Calculated properties

Compound & Space group & Case & Theory & Volume [Å³/atom] & experiment \\
\hline
Zr3SSe5 & P3m1 & - & rVV10 & 25.5 & - \\
Ti2AlAg & P4/mmm & - & PET-OMAD-S (machine-learned potential) & 15.9 & - \\
NaLiMgS$_{2}$ & P3m1, trigonal & - & r2SCAN & 19.3 & - \\
ZrTaC & R3m, rhombohedral & - & r2SCAN & 15.4 & - \\
MgPb$_{2}$SnSe$_{3}$S & Pm, monoclinic & - & MACE-MPA-0 (machine-learned potential) & 26.9 & - \\
ZnAsS$_{3}$ & C2/m, monoclinic & under biaxial strain of +0.5% in the (001) plane & rVV10 & 21.7 & - \\
Heusler YCu$_{2}$In & Fm-3m, cubic & - & PET-OMAD-S (machine-learned potential) & 17.5 & volume 17.98 Å³/atom (diffraction) \\
Bi$_{3}$AlO & Pm-3m, cubic & - & PBEsol & 23.5 & - \\